## NbCu$_{3}$Se$_{2}$S$_{2}$ in Cmm2
PBEsol results
volume: 20.9 Å³ per atom

## half-Heusler NbRuSb in F-43m, (110) surface, 8.7 Å film
r2SCAN results
surface energy: 1.96 J/m²

## PdPtSi$_{2}$ in Pmc2$_{1}$, (010) facet, 6.1 Å thick film
vdW-DF results
work function: 4.77 eV

## VWSi4 in Cmmm
PET-OMat-S (machine-learned potential) results
formation energy: -0.38 eV per atom

## NbTiN$_{2}$ in P$\bar{6}$m2, (11$\bar{2}$0) facet, 5.8 Å thick film
PBEsol results
density of states within about 0.2 eV of the Fermi level: 0.642 states/eV per atom

## Al$_{2}$GaIn$_{3}$Sb$_{6}$ in P$\bar{4}$m2, neutral V$_\text{In}$ defect (site 2 of 2), 24 atoms/cell
PBE results
calculated gap between filled and empty levels: 0.000 eV

## AlCuCo in F$\bar{4}$3m, Mn$_\text{Cu}$ defect, 1-in-8 replacement
PBEsol results
remark: doubtful
net spin moment of the cell: 5.361 μB

## ThOSe in P4/nmm, Te substituting for Se, 1 in 8
PBE0 results
calculated widest gap near the Fermi level: 2.235 eV
calculated gap between filled and empty levels: 2.235 eV
experiment: undoped ThOSe (P4/nmm): band gap = 1.65 eV (single crystal, single-crystal optical absorption)

## HfZrSe2Te2 in Cm
PBE+D3(BJ) results
density of states within about 0.2 eV of the Fermi level: 0.211 states/eV per atom

## ZrTi4N5 in C2/m, neutral Ti vacancy (site 1 of 2), 30-atom cell, from the pure elements
r²SCAN+D3(BJ) results
formation energy: 3.06 eV

## trigonal Te in P3$_{1}$21, (0001) facet, 6.0 Å thick film
r²SCAN+rVV10 results
remark: doubtful: it includes the strain energy of another functional's geometry
surface energy: 0.35 J/m²

## AlNi in P4/mmm, -1% biaxial strain in the (001) plane
r2SCAN results
density of states within about 0.4 eV of the Fermi level: 0.428 states/eV per atom

## CaBi2 in Cmcm, (010) surface, 8.4 Å film
PBEsol results
mean distance to the nearest neighbour: 3.250 Å
distance between the film's outermost nuclei: 5.819 Å
shortest distance between two atoms: 3.243 Å

## L10 FeNi in P4/mmm, (101) facet, 12.1 Å thick film
PBE results
work function: 4.75 eV

## Cu$_{2}$NbTi in P2/m, (001) facet, 8.8 Å thick film
LDA results
density of states within about 0.2 eV of the Fermi level: 1.165 states/eV per atom

## KNaMg2As2 in P4mm, neutral K vacancy, 24-atom cell
PBEsol results
mean outward shift of the defect site's first shell of neighbours: -0.112 Å
largest shift of a host atom: 0.303 Å